{"compound": "Mn3RhPd2As3", "space_group": "Amm2", "method": "r2SCAN meta-GGA", "magnetic moment [μB per atom]": 1.33}
{"compound": "AgF₆Tl", "space_group": "P-1, #2", "method": "a learned potential, on a structure that the potential relaxed and DFT didn't", "volume by a learned potential, on a structure that it relaxed and DFT didn't [Å³ per atom]": 13.35, "formation energy by a learned potential, on a structure that it relaxed and DFT didn't [eV per atom]": -1.346, "energy above rivals by a learned potential, on a structure that it relaxed and DFT didn't [meV per atom]": 39}
{"compound": "Fe₄HP₂Zr", "space_group": "Pmn2₁, #31", "method": "r2SCAN meta-GGA", "largest atomic moment [μB]": 2.40, "magnetisation [T]": 1.15, "size of the spin polarisation at Fermi level [%]": 23, "lead of parallel spins over the best other order [meV per magnetic atom]": 55}
{"compound": "Ni7In2Si8O26", "space_group": "P1", "method": "r2SCAN meta-GGA", "formation energy [eV per atom]": -2.24}
{"compound": "ArCuSe", "space_group": "P4/nmm, #129", "method": "r2SCAN+D4", "volume [Å³ per atom]": 26.0}
{"compound": "MoSi2-type Ti2Pd", "space_group": "I4/mmm", "method": "r2SCAN meta-GGA", "density [g/cm³]": 7.03, "energy above competing phases [meV/atom]": -42, "cohesive energy [eV/atom]": 4.94, "states at Fermi level [per eV per atom]": 0.58}
{"compound": "K2CoP2", "space_group": "Cmcm", "system": "double counting: fixed, kelvin: 600", "method": "PBEsol+DMFT at 600 K with a fixed double counting, paramagnetic", "paramagnet's gap by DMFT [eV]": 0.0, "mass enhancement by DMFT": 4.3, "electronic heat capacity coefficient γ by DMFT, per formula unit [mJ/(mol K²)]": 46.6, "paramagnet's largest lasting local moment along one axis by DMFT [μB]": 0.8, "largest instantaneous local moment along one axis by DMFT [μB]": 1.44}
{"compound": "B₄CeOs₄", "space_group": "P4₂/n, #86", "method": "r2SCAN meta-GGA", "formation energy [eV per atom]": -0.47}
{"compound": "CdI₃Li", "space_group": "P-3m1, #164", "method": "r2SCAN+rVV10", "volume [Å³ per atom]": 34.7}
{"compound": "Al₅Cs₈Lu₃O₁₆", "space_group": "P2₁, #4", "method": "r2SCAN meta-GGA", "formation energy [eV per atom]": -2.78}
{"compound": "KMgP", "space_group": "P4/nmm, #129", "method": "LAK", "computed band gap [eV]": 2.66}
{"compound": "Cs2V2HF5", "space_group": "Ama2", "system": "transition: Néel", "method": "r2SCAN+U fit to orders", "Curie-Weiss temperature by the fit to orders [K]": -454, "magnon bandwidth by the fit to orders [meV]": 53, "magnon speed by the fit to orders [km/s]": 20.2}
{"compound": "AlCuTa", "space_group": "Cmcm, #63", "method": "r2SCAN meta-GGA", "magnetic moment [μB per atom]": 0.00}
{"compound": "Sr2FeRuO4", "space_group": "I4/mmm", "method": "r2SCAN meta-GGA", "volume [Å³ per atom]": 14.0}
{"compound": "MnO₄V", "space_group": "P-1, #2", "method": "r2SCAN+U", "volume [Å³ per atom]": 10.2}
{"compound": "Li5Sb", "space_group": "P6/mmm", "method": "DFT (PBE)", "formation energy [eV per atom]": -0.42}
{"compound": "rubidium hexafluorozirconate", "space_group": "I4/m, #87", "method": "PBE0", "volume [Å³ per atom]": 23.7, "experiment": "Rb2ZrF6 (P-3m1): volume 17.60 Å³/atom (diffraction)"}
{"compound": "vanadyl phosphate", "space_group": "P-1, #2", "method": "r2SCAN+rVV10", "volume [Å³ per atom]": 11.2, "experiment": "VO(PO4) (Pnma): volume 11.87 Å³/atom (diffraction)"}
{"compound": "ThCr2Si2-type SrCo2Si2", "space_group": "I4/mmm", "method": "DFT (PBEsol)", "density [g/cm³]": 5.46, "states at Fermi level [per eV per atom]": 0.38}
{"compound": "Cl₃NiTl", "space_group": "P6₃/mmc, #194", "method": "r2SCAN meta-GGA", "formation energy [eV per atom]": -1.13}
{"compound": "NiPtF6", "space_group": "P-31c", "method": "DFT (PBE)", "formation energy [eV per atom]": -1.49}
{"compound": "LiYbSn", "space_group": "P-6m2", "method": "r2SCAN meta-GGA", "formation energy [eV per atom]": -0.66}
{"compound": "half-Heusler LiZnAs", "space_group": "F-43m", "method": "r2SCAN+rVV10", "formation energy [eV per atom]": -0.61}
{"compound": "manganese(IV) oxyhydroxide", "space_group": "Cc, #9", "method": "r2SCAN+U+rVV10", "volume [Å³ per atom]": 7.5}
{"compound": "MgHfF6", "space_group": "Fm-3m", "method": "r2SCAN0", "volume [Å³ per atom]": 15.5}
{"compound": "aluminum antimonate", "space_group": "P2₁/c, #14", "method": "DFT (PBE)", "magnetic moment [μB per atom]": 0.00}
{"compound": "LuNbOs2", "space_group": "P4/mmm", "method": "r2SCAN meta-GGA", "density [g/cm³]": 15.67, "energy above competing phases [meV/atom]": -20, "cohesive energy [eV/atom]": 7.14, "states at Fermi level [per eV per atom]": 0.18}
{"compound": "ordered inverse spinel magnesium orthotitanate", "method": "r2SCAN meta-GGA", "magnetic moment [μB per atom]": 0.00}
{"compound": "Al₃BeN₅Zr", "space_group": "R3m, #160", "method": "HSE06 hybrid DFT", "computed band gap [eV]": 2.99}
{"compound": "FMnO", "space_group": "Pnma, #62", "method": "r2SCAN+U", "volume [Å³ per atom]": 12.8}
{"compound": "TlC3F", "space_group": "R-3m", "method": "r2SCAN+rVV10", "computed band gap [eV]": 0.00}
{"compound": "RuZn₂Zr₆", "space_group": "P-62c, #190", "method": "r2SCAN meta-GGA", "volume [Å³ per atom]": 20.1}